Simulation summary

cubic perovskite CsCdBr3 (space group Pm-3m)
functional: r²SCAN
volume: 34.2 Å^3/atom
experimental value: volume 30.28 Å³/atom (diffraction)